FeCo3Ge (Cmcm, #63) | DFT-r2SCAN | largest atomic moment 3.02 μB | magnetisation 1.54 T | size of the spin polarisation at Fermi level 37 % | lead of parallel spins over the best other order 111 meV per magnetic atom
γ-BaAlF5 (P21) | r2SCAN+rVV10 | net moment 0.00 μB/atom
ScTi5N6 (C2/m), (10-1) surface | DFT-r2SCAN | work function 2.58 eV
MgZnSi2As4 (I-4, #82) | DFT-r2SCAN | density 4.12 g/cm³ | energy above competing phases 14 meV/atom | cohesive energy 3.34 eV/atom
MnFe3Co4 (Im-3m) | derived from a Pourbaix diagram (r2SCAN, with tabulated energies of ions and oxides) | largest driving force per Co atom to decompose in water at pH 14 from −0.2 to 0.2 V 0.896 eV
NaAlTe2 (I4/mcm, #140) | DFT-HSE06 | theoretical least direct gap 2.03 eV | theoretical band gap with spin-orbit coupling 1.92 eV
zinc-blende Ge0.5Si0.5 | DFT-r2SCAN | density 3.92 g/cm³ | energy above competing phases 14 meV/atom | cohesive energy 4.26 eV/atom
CrMnB3 (Cmcm, #63) | DFT-PBEsol | net moment 0.26 μB/atom